{"formula": "Ga2BN2P", "sg": "Imm2, No. 44", "xc": "PET-MAD-S 1.6 (machine-learned potential)", "average volume per atom [Å^3/atom]": 11.6}
{"formula": "YSc2Al", "sg": "P4mm, No. 99", "xc": "PET-OMat-S (machine-learned potential)", "average volume per atom [Å^3/atom]": 24.3}
{"formula": "Au6MgCu7", "sg": "Amm2, No. 38", "xc": "DFT (PBEsol)", "average volume per atom [Å^3/atom]": 14.2}
{"formula": "Cs2TaBr6", "sg": "P-3m1, No. 164", "xc": "DFT (PBEsol)", "average volume per atom [Å^3/atom]": 33.4}
{"formula": "hexagonal U2N3", "xc": "SevenNet-l3i5 (machine-learned potential)", "average volume per atom [Å^3/atom]": 13.6, "experiment": "volume = 13.82 Å³/atom (diffraction)"}
{"formula": "TaMoFe4", "sg": "P-3m1, No. 164", "xc": "EAM (force field)", "average volume per atom [Å^3/atom]": 13.1}
{"formula": "KNaLi4Ag2I8", "sg": "Cm", "xc": "DFT (LDA)", "average volume per atom [Å^3/atom]": 34.1}
{"formula": "MnCuFe3Al3", "sg": "Imm2, No. 44", "xc": "DFT (PBEsol)", "average volume per atom [Å^3/atom]": 11.6}
{"formula": "Sb2Se3S", "sg": "Cm", "xc": "PET-OMat-S+D3(BJ) (machine-learned potential)", "average volume per atom [Å^3/atom]": 25.3}
{"formula": "Sn6B3O9Br2Cl", "sg": "R3", "xc": "hybrid DFT (HSE06)", "average volume per atom [Å^3/atom]": 19.3}
{"formula": "CaLa2HfO6", "sg": "P2_1/c, No. 14", "xc": "DFT (PBEsol)", "average volume per atom [Å^3/atom]": 14.2}
{"formula": "CeRh2B2C", "sg": "I4/mmm, No. 139", "xc": "PET-OMat-S (machine-learned potential)", "average volume per atom [Å^3/atom]": 12.6, "experiment": "volume = 12.52 Å³/atom (diffraction)"}
{"formula": "CoNi3", "sg": "R-3m, No. 166", "xc": "PET-OMat-S (machine-learned potential)", "average volume per atom [Å^3/atom]": 10.8}
{"formula": "Sn2GeTe2Se2", "sg": "C2/m, No. 12", "xc": "DFT (PBEsol)", "average volume per atom [Å^3/atom]": 27.3}
{"formula": "BaCa3Au2O4Cl2", "sg": "Pm, No. 6", "xc": "DFT (PBEsol)", "average volume per atom [Å^3/atom]": 20.0}
{"formula": "PtPd4MgGe", "sg": "P4/mmm", "xc": "DFT (r2SCAN)", "average volume per atom [Å^3/atom]": 15.8}
{"formula": "Zr4CN2", "sg": "Imma, No. 74", "xc": "PET-OMAD-S (machine-learned potential)", "average volume per atom [Å^3/atom]": 13.9}
{"formula": "CuZn3Ga", "sg": "Cmcm, No. 63", "xc": "DFT (r2SCAN)", "average volume per atom [Å^3/atom]": 14.3}
{"formula": "Mg2Y2Rh4Sn3Si", "sg": "Cm, No. 8", "xc": "DFT (PBEsol)", "average volume per atom [Å^3/atom]": 18.8}
{"formula": "YSeO3F", "sg": "P2_1/m, No. 11", "xc": "SevenNet-0 (machine-learned potential)", "average volume per atom [Å^3/atom]": 17.2}
{"formula": "delafossite ScCuO2", "sg": "R-3m", "xc": "PET-OMAD-S+D3(BJ) (machine-learned potential)", "average volume per atom [Å^3/atom]": 12.3, "experiment": "volume = 12.75 Å³/atom (diffraction)"}
{"formula": "IrFe8", "sg": "I4/mmm, No. 139", "xc": "DFT (r2SCAN)", "remark": "doubtful: it relaxed to a cell whose proportions differ from the given one's by over 8%", "average volume per atom [Å^3/atom]": 12.5}
{"formula": "KNa2GaH6", "sg": "Fm-3m", "xc": "hybrid DFT (HSE06)", "average volume per atom [Å^3/atom]": 14.5}
{"formula": "AgSnCrSe3", "sg": "Cmcm", "xc": "DFT (PBEsol)", "average volume per atom [Å^3/atom]": 22.7}
{"formula": "InGa2Al2N5", "sg": "I4mm", "xc": "DFT (PBEsol)", "average volume per atom [Å^3/atom]": 9.8}
{"formula": "Zn2Pt3Si", "sg": "R-3m, No. 166", "xc": "DFT (PBEsol)", "average volume per atom [Å^3/atom]": 15.2}
{"formula": "Mn2Ni4Zn3", "sg": "C2/m, No. 12", "xc": "DFT (PBEsol)", "average volume per atom [Å^3/atom]": 11.6}
{"formula": "Mg3ZnAg2F10", "sg": "Cm", "xc": "DFT (LDA)", "average volume per atom [Å^3/atom]": 12.0}
{"formula": "Pt2Sn5", "sg": "R-3m, No. 166", "xc": "DFT (PBEsol)", "average volume per atom [Å^3/atom]": 23.4}
{"formula": "PdIn2", "sg": "I4/mcm, No. 140", "xc": "OFR2", "average volume per atom [Å^3/atom]": 20.1}
{"formula": "α-LaS2", "sg": "P21/c", "xc": "hybrid DFT (HSE06)", "average volume per atom [Å^3/atom]": 23.0, "experiment": "LaS2 (Pnma): volume = 22.93 Å³/atom (diffraction)"}
{"formula": "Al4InGaN2As4", "sg": "Cm, No. 8", "xc": "PET-OMAD-S (machine-learned potential)", "average volume per atom [Å^3/atom]": 19.0}